Simulation summary

## ordered W0.75Mo0.25C (Imm2, no. 44)
MACE-MPA-0 (machine-learned potential) results
bulk modulus B0: 459 GPa

## ScNbInC (P-6m2, no. 187)
PET-OMat-S (machine-learned potential) results
bulk modulus B0: 107 GPa

## SnSi5 (P3m1, no. 156), same cell size and shape as GeSi5
GFN1-xTB (tight binding) results
bulk modulus B0: 100 GPa

## ordered In0.25Ga0.75P0.75As0.25 (P3m1, no. 156)
PET-OMAD-S (machine-learned potential) results
bulk modulus B0: 69 GPa

## SnPtS4 (P2/m, no. 10)
PET-OMat-S+D3(BJ) (machine-learned potential) results
bulk modulus B0: 48 GPa

## WMoCSi (Pmm2, no. 25)
PBE results
bulk modulus B0: 249 GPa

## Ga4SbAs3 (P-43m)
PET-MAD-S 1.6+D3(BJ) (machine-learned potential) results
bulk modulus B0: 61 GPa

## Sr2GaBiO6 (Fm-3m, no. 225)
PBEsol results
bulk modulus B0: 141 GPa

## Ga2AlAs3 (P3m1, no. 156)
MACE-MPA-0 (machine-learned potential) results
bulk modulus B0: 71 GPa

## NbMoSi (P-62m, no. 189)
PET-OMat-S (machine-learned potential) results
bulk modulus B0: 208 GPa

## 2H-Ge
PBE results
bulk modulus B0: 60 GPa
measured: Ge (diamond structure, Fd-3m): bulk modulus 74.9 GPa (295 K)

## ordered In0.75Ga0.25P0.25Sb0.75 (Pmm2, no. 25), same cell size and shape as In3GaAsSb3
PBEsol results
bulk modulus B0: 43 GPa

## NbTiN2 (P4/mmm)
PBE results
bulk modulus B0: 290 GPa

## In2GaAlSe6 (Cm)
MACE-MPA-0 (machine-learned potential) results
bulk modulus B0: 46 GPa

## ZrN (Fm-3m, no. 225), same cell size and shape as NbN
PBE results
bulk modulus B0: 404 GPa
measured: unstrained ZrN (Fm-3m): bulk modulus 216 GPa (single crystal, from measured single-crystal elastic constants)

## Ga3PAs2 (P3m1, no. 156)
PBE results
bulk modulus B0: 65 GPa

## TaW (Cmmm, no. 65)
PBE results
bulk modulus B0: 247 GPa

## wurtzite AlN (P63mc), at 10 GPa
PW91 results
bulk modulus B0: 232 GPa
measured: AlN (wurtzite, P63mc) at ambient pressure: bulk modulus 220 GPa

## Ca (Im-3m)
PET-MAD-S 1.6 (machine-learned potential) results
bulk modulus B0: 19 GPa
measured: Ca (Fm-3m): bulk modulus 17.4 GPa (isothermal, piston-cylinder compression)

## diamond cubic Si
PBEsol results
bulk modulus B0: 94 GPa
measured: bulk modulus 97.7 GPa

## AuCu3-type ScIn3 (Pm-3m)
PBEsol results
bulk modulus B0: 66 GPa

## Hf2SeTe3 (P3m1)
rVV10 results
bulk modulus B0: 33 GPa

## LaIn2Sn (P4/mmm)
PBE results
bulk modulus B0: 52 GPa

## ordered CuS0.8Te0.2 (Cm, no. 8)
PET-MAD-S 1.6 (machine-learned potential) results
bulk modulus B0: 85 GPa